With rev-vdW-DF2, we obtain for PbSi5C3Ge3 (space group P3m1) an average DOS within approximately ±0.4 eV of the Fermi level of 0.270 states/eV per atom.
With GGA-PBEsol, we obtain for CdCoO2 (space group Pmc2_1) (ferromagnetic configuration) (remark: doubtful) an average DOS within approximately ±0.4 eV of the Fermi level of 0.569 states/eV per atom.
Calculations on Pt2CoCu9 (space group P4/mmm) with optB86b-vdW yield an average DOS within approximately ±0.4 eV of the Fermi level of 0.622 states/eV per atom, an electron spin polarization in an energy window around EF of -40.55 % and a largest local magnetic moment (spin contribution) of 1.392 Bohr magnetons.
Calculations on Mo6Co7 (space group R-3m) (+1.6% biaxial strain in (0001), no Poisson relaxation) with GGA-PBEsol yield an average DOS within approximately ±0.4 eV of the Fermi level of 1.216 states/eV per atom, an electron spin polarization in an energy window around EF of -6.07 %, a largest local magnetic moment (spin contribution) of 1.112 Bohr magnetons and a mean biaxial stress (tension positive) of 10.14 GPa.
Calculations on CoWP (space group Pnma) (under +1.2% shear between [010] and [001]) with r²SCAN yield an average DOS within approximately ±0.4 eV of the Fermi level of 0.554 states/eV per atom, a strain energy per atom of 0.675 meV per atom and a shear stress of 1.497 GPa.
With GGA-PBEsol, we obtain for HfNb2TiO8 (space group Pm) (+2.4% axial strain along [100] at fixed cross-section) an average DOS within approximately ±0.4 eV of the Fermi level of 0.457 states/eV per atom, a strain energy per atom of 5.676 meV per atom and an axial stress under uniaxial loading (tensile positive) of 6.932 GPa.
Calculations on manganese bismuth (space group P6_3/mmc) (ferromagnetic configuration) with r²SCAN yield an average DOS within approximately ±0.4 eV of the Fermi level of 0.384 states/eV per atom, an electron spin polarization in an energy window around EF of 4.32 % and a largest local magnetic moment (spin contribution) of 3.823 Bohr magnetons. Experimentally, MnBi (P63/mmc) has an ordered moment of 4.18 μB (for Mn, 10 K, neutron powder diffraction).
With GGA-PBE, we obtain for Mn6FeNi7 (space group P4/mmm) an average DOS within approximately ±0.4 eV of the Fermi level of 0.853 states/eV per atom, an electron spin polarization in an energy window around EF of -53.34 % and a largest local magnetic moment (spin contribution) of 3.544 Bohr magnetons.
With LAK, we obtain for MnTe2 (space group Pa-3) (-1.5% biaxial strain in the (110) plane) an average DOS within approximately ±0.4 eV of the Fermi level of 0.485 states/eV per atom, an electron spin polarization in an energy window around EF of 11.29 % and a largest local magnetic moment (spin contribution) of 3.906 Bohr magnetons. When unstrained MnTe2 (pyrite, Pa-3) is measured, the ordered moment is 5 μB (for Mn).
Calculations on Tl2VCS (space group P-6m2) (spins alternating (0001) planes) with DFT-LDA (remark: doubtful) yield an average DOS within approximately ±0.4 eV of the Fermi level of 0.586 states/eV per atom and a largest local magnetic moment (spin contribution) of 0.000 Bohr magnetons.
Calculations on V10Sn3Si3 (space group P-62m) (on the lattice of V10Ge3Si3) with GGA-PBEsol yield an average DOS within approximately ±0.4 eV of the Fermi level of 0.799 states/eV per atom.
With GGA-PBE, we obtain for Ba4Zr3TaO12 (space group Im-3m) an average DOS within approximately ±0.4 eV of the Fermi level of 0.149 states/eV per atom.
Calculations on TaWS2Se2 (space group P3m1) (ε_biax = -0.5% in the (0001) plane) with PBE+D3(BJ) yield an average DOS within approximately ±0.4 eV of the Fermi level of 0.347 states/eV per atom, a strain energy per atom of 0.844 meV per atom and a mean biaxial stress (tension positive) of -1.260 GPa.
Calculations on Zr3Si3P8 (space group P-6) with GGA-PBE yield an average DOS within approximately ±0.4 eV of the Fermi level of 0.350 states/eV per atom.
Calculations on Ti3TaNb4Ru8 (space group P4mm) (at 16 GPa) with PBE+SOC yield an average DOS within approximately ±0.4 eV of the Fermi level of 0.740 states/eV per atom.
With SCAN, we obtain for manganese disulfide (space group Pa-3) an average DOS within approximately ±0.4 eV of the Fermi level of 0.137 states/eV per atom, an electron spin polarization in an energy window around EF of -85.25 % and a largest local magnetic moment (spin contribution) of 1.150 Bohr magnetons. As measured, MnS2 (pyrite, Pa-3) has an ordered moment of 5 μB (for Mn).
Calculations on Hf6VSiC4 (space group P-6m2) (on the lattice of Ti6VSiC4) with GGA-PBEsol yield an average DOS within approximately ±0.4 eV of the Fermi level of 0.426 states/eV per atom, an electron spin polarization in an energy window around EF of 11.85 % and a largest local magnetic moment (spin contribution) of 0.612 Bohr magnetons.
Calculations on GaNbTe4 (space group P2/m) with r2SCAN+D3(BJ) yield an average DOS within approximately ±0.4 eV of the Fermi level of 0.461 states/eV per atom.
Calculations on HfNb3O8 (space group P-42m) with GGA-PBEsol yield an average DOS within approximately ±0.4 eV of the Fermi level of 0.739 states/eV per atom.
With GGA-PBE, we obtain for FeCoW2O8 (space group P2) an average DOS within approximately ±0.4 eV of the Fermi level of 0.469 states/eV per atom, an electron spin polarization in an energy window around EF of -99.50 % and a largest local magnetic moment (spin contribution) of 3.693 Bohr magnetons.
With GGA-PBE, we obtain for Ta5NbN6 (space group Cm) (-1% axial strain in the [010] direction) (remark: doubtful) an average DOS within approximately ±0.4 eV of the Fermi level of 0.115 states/eV per atom.
With DFT-LDA, we obtain for Eu4Ag3InAs4 (space group P-6m2) (at 1 GPa) (remark: doubtful) an average DOS within approximately ±0.4 eV of the Fermi level of 1.033 states/eV per atom and an electron spin polarization in an energy window around EF of 71.54 %.
Calculations on Sn2Te3Se (space group R-3m) with GGA-PBEsol (remark: doubtful) yield an average DOS within approximately ±0.4 eV of the Fermi level of 0.553 states/eV per atom.
Calculations on La7Ni3 (space group P6_3mc) with GGA-PBE yield an average DOS within approximately ±0.4 eV of the Fermi level of 1.168 states/eV per atom.